First-principles data

tetragonal CsAgC2 (space group P4/mmm, no. 123) by rev-vdW-DF2 (remark: without LO-TO splitting) => highest optical phonon frequency at Γ 1962 cm^-1; vs experiment: CsAgC2 (P42/mmc): highest zone-centre phonon 1965 cm⁻¹ (powder, Raman)
monoclinic SrP3 (space group C2/m, no. 12) by DFT-r2SCAN => formation enthalpy -0.8 eV atom⁻¹
PbGe2STe2 (space group Cm) by DFT-r2SCAN => maximum zone-centre vibrational frequency of the computational cell 213.0 cm^-1
orthorhombic CsHg2 (space group Imma, no. 74) by DFT (LDA) => density of states N(E) averaged over approximately EF ± 0.2 eV 0.676 states/eV per atom
cubic Co8N (space group Fm-3m, no. 225), +3% shear strain between [001] and [110] by SevenNet-0 (machine-learned potential) => softest optical mode frequency at q = 0 (negative if unstable) 113.4 cm^-1
ZrTiB4 (space group P6/mmm) by DFT (LDA) => V/N 9 Å³ per atom
NiAl2S4 (space group C2/m), on the lattice of NiGa2S4 by rVV10 => maximum zone-centre vibrational frequency of the computational cell 541.2 cm^-1, largest atomic spin magnetic moment 1.262 μ_B
NaPSe2 (space group R3m) by r²SCAN-L => effective mass of electrons 0.17 m0
rhombohedral IrAlF6 (space group R-3, no. 148) by DFT-PBEsol (remark: doubtful) => direction-averaged hole mass mh (harmonic mean) 9.200 m0
orthorhombic tridymite (SiO2) (space group C222_1, no. 20), +1% biaxial strain in the (100) plane by DFT-PBEsol => softest optical mode frequency at q = 0 (negative if unstable) 29.04 cm^-1
tetragonal BaMgSF2 (space group P4mm, no. 99) by DFT-PBEsol => effective mass of electrons 0.46 m0
trigonal Hg4Zn4S7Se (space group P3m1, no. 156) by r²SCAN-L (remark: doubtful: it includes the strain energy of another functional's geometry) => formation enthalpy -0.5 eV atom⁻¹
tetragonal Rh3CuNi4 (space group P4/mmm, no. 123) by rev-vdW-DF2 => density of states N(E) averaged over approximately EF ± 0.2 eV 1.680 states/eV per atom, spin polarisation near the Fermi level -2.63 %, largest atomic spin magnetic moment 0.103 μ_B
AlNiP (space group P63/mmc) by DFT-r2SCAN => density of states N(E) averaged over approximately EF ± 0.2 eV 0.422 states/eV per atom
orthorhombic LiTiNO (space group Pmmn, no. 59) by DFT-PBEsol (remark: doubtful) => effective mass of electrons 0.82 m0
orthorhombic BiSbO3 (space group Pna2_1, no. 33) by r²SCAN+D3(BJ) => effective mass of electrons 0.54 m0
orthorhombic VNb2C2 (space group Immm, no. 71) by DFT-HSE06 => formation enthalpy -0.6 eV atom⁻¹
tetragonal ScCu2NiB (space group P4/mmm, no. 123) by SevenNet-0 (machine-learned potential) => isotropic shear modulus μ (Hill approximation) 44.05 GPa, polycrystalline Young's modulus (Hill) 121.4 GPa, single-crystal elastic constant C11 306.0 GPa, single-crystal elastic constant C12 83.40 GPa, single-crystal elastic constant C13 87.50 GPa, single-crystal elastic constant C33 376.0 GPa
RuNiCu4 (space group P4/mmm) by SevenNet-l3i5 (machine-learned potential) => V/N 12 Å³ per atom
cubic BaSi2, -2% biaxial strain in the (111) plane by DFT-HSE06 => calculated smallest direct gap 0.352 eV, energy relative to the unstrained structure 9.209 meV per atom, mean in-plane stress (negative in compression) -3.031 GPa; vs experiment: BaSi2 (Pnma): smallest direct gap 1.39 eV (film, 500 nm, 295 K, direct absorption edge from photocurrent spectrum)
Ta2MoLi (space group P4/mmm) by DFT-PBEsol => density of states N(E) averaged over approximately EF ± 0.2 eV 0.798 states/eV per atom, ⟨vF⟩ 3.734 10⁵ m/s, isotropic shear modulus μ (Hill approximation) 63.76 GPa, polycrystalline Young's modulus (Hill) 167.6 GPa, single-crystal elastic constant C11 272.1 GPa, single-crystal elastic constant C12 125.9 GPa
hexagonal BaPdP (space group P6_3/mmc, no. 194) by WC => single-crystal elastic constant C33 111.6 GPa, single-crystal elastic constant C44 31.13 GPa, Poisson's ratio νH in the Hill approximation 0.324, polycrystalline longitudinal elastic wave velocity vl 4.335 km s⁻¹, S-wave velocity of the polycrystalline material 2.212 km s⁻¹, Debye temperature from elastic wave velocities 256.7 K
tetragonal Tl2SBr5Cl (space group I4mm, no. 107) by DFT-r2SCAN => formation enthalpy -0.6 eV atom⁻¹
trigonal Cu2GeS3 (space group P31m, no. 157) by PET-OMat-S (machine-learned potential) => single-crystal elastic constant C44 18.62 GPa, Poisson's ratio νH in the Hill approximation 0.373, polycrystalline longitudinal elastic wave velocity vl 4.625 km s⁻¹, S-wave velocity of the polycrystalline material 2.080 km s⁻¹, Debye temperature from elastic wave velocities 261.4 K; vs experiment: Cu2GeS3 (Cc): Debye temperature 254 K (300 K); Cu2GeS3 (high-temperature cubic, F-43m): longitudinal speed of sound 5.66 km/s (polycrystal, ultrasonic)
Ba2Sr2AsSbI2 (space group P2/m), on the lattice of Ba2Sr2AsSbBr2 by DFT-HSE06 => softest optical mode frequency at q = 0 (negative if unstable) 33.48 cm^-1
monoclinic BiS2 (space group C2/m, no. 12) by HSEsol => calculated smallest direct gap 1.826 eV
rhombohedral CdHg2Zn2Se5 (space group R3m, no. 160), +3.6% biaxial strain in the (0001) plane by PET-OMAD-S (machine-learned potential) => V/N 27 Å³ per atom
La2AgAu (space group Amm2) by DFT-PBEsol => density of states N(E) averaged over approximately EF ± 0.2 eV 0.848 states/eV per atom, ⟨vF⟩ 3.211 10⁵ m/s, intraband plasma frequency ωp (isotropic average) 3.316 eV, ⟨ρλ⟩ (orientational average) 18.97 10⁻¹⁶ Ω m²
rhombohedral VFe4AlSi2 (space group R-3m, no. 166), -0.75% biaxial strain in the (10-10) plane by DFT-HSE06 => calculated smallest direct gap 1.710 eV, energy relative to the unstrained structure 2.306 meV per atom, mean in-plane stress (negative in compression) -4.689 GPa
orthorhombic BaHgZn2Ga (space group Imm2, no. 44), at 2 GPa by DFT-r2SCAN => V/N 23 Å³ per atom
monoclinic Rb2NaGaI4 (space group P2/m, no. 10) by DFT-r2SCAN => average nearest-neighbor distance at the 6-coordinate Rb site 3.646 angstrom
Ca2Co4Si2GeSb (space group Amm2) by DFT-r2SCAN => mean separation ⟨d⟩ between antimony and its 4 closest neighbors 2.459 angstrom